Computed values

Q: What does GGA-PBEsol give for GaSb (+2.25% uniaxial strain along [111])?
A: The a is 6.137 Å, the calculated density is 5.505 g/cm^3, the average nearest-neighbor distance ⟨dNN⟩ is 2.651 Å, the shortest Sb–neighbor distance in the first coordination shell is 2.651 Å, the maximum first-shell Sb–neighbour separation r_max is 2.678 Å and the average strain perpendicular to the loading direction is -0.438 %.
Experiment gives unstrained GaSb (F-43m) a = 6.09 Å (single crystal, 300 K). Experiment gives unstrained GaSb (zincblende, F-43m) a density of 5.62 g/cm³.

Q: What does GGA-PBEsol give for half-Heusler FeNbSb?
A: The a is 5.888 Å, the calculated density is 8.804 g/cm^3, the average nearest-neighbor distance ⟨dNN⟩ is 2.549 Å and the average bond length from Sb to its 4 closest atoms is 2.549 Å.
Measurements on it find a = 5.95 Å (half-Heusler, ceramic).

Task: estimate the GGA-PBEsol result for 4H-Ag [P63/mmc] (-3% biaxial strain in the (0001) plane).
Answer: a 2.768 Å, cell length c 9.662 Å, calculated density 11.18 g/cm^3, average nearest-neighbor distance ⟨dNN⟩ 2.768 Å, shortest Ag–neighbor distance in the first coordination shell 2.768 Å and maximum first-shell Ag–neighbour separation r_max 2.896 Å
In experiments on unstrained Ag (Fm-3m), the density is 10.49 g/cm³ (at STP). In experiments on unstrained Ag (P63/mmc), a = 2.886, c = 10 Å (diffraction).

Q: What does GGA-PBEsol give for Nowotny–Juza AsLiZn?
A: The a is 5.882 Å, the calculated density is 4.805 g/cm^3, the average nearest-neighbor distance ⟨dNN⟩ is 2.547 Å and the average bond length from Zn to its 4 closest atoms is 2.547 Å.
When AsLiZn (F-43m) is measured, a = 5.91 Å (C1) and the density is 4.58 g/cm³ (zincblende).

Q: What does GGA-PBEsol give for antifluorite Be2C?
A: The a is 4.310 Å, the calculated density is 2.492 g/cm^3, the average nearest-neighbor distance ⟨dNN⟩ is 1.866 Å, the shortest Be–neighbor distance in the first coordination shell is 1.866 Å and the maximum first-shell Be–neighbour separation r_max is 1.866 Å.
As measured, it has a = 4.34 Å (CaF2 type) and a density of 2.437 g/cm³ (CaF2 type, X-ray).

Task: estimate the GGA-PBEsol result for ScAlN2 [P-4m2].
Answer: a 3.254 Å, cell length c 4.649 Å, calculated density 3.372 g/cm^3 and average nearest-neighbor distance ⟨dNN⟩ 1.967 Å

Task: estimate the GGA-PBEsol result for C2MoV [P-3m1].
Answer: a 2.868 Å, cell length c 5.451 Å, calculated density 7.308 g/cm^3 and average nearest-neighbor distance ⟨dNN⟩ 2.125 Å

Q: What does GGA-PBEsol give for AlCaHSi [P3m1]?
A: The a is 4.120 Å, the cell length c is 4.550 Å, the calculated density is 2.386 g/cm^3 and the average nearest-neighbor distance ⟨dNN⟩ is 2.088 Å.
Measurements on AlCaHSi (P3m1) find a = 4.133, c = 4.761 Å (powder).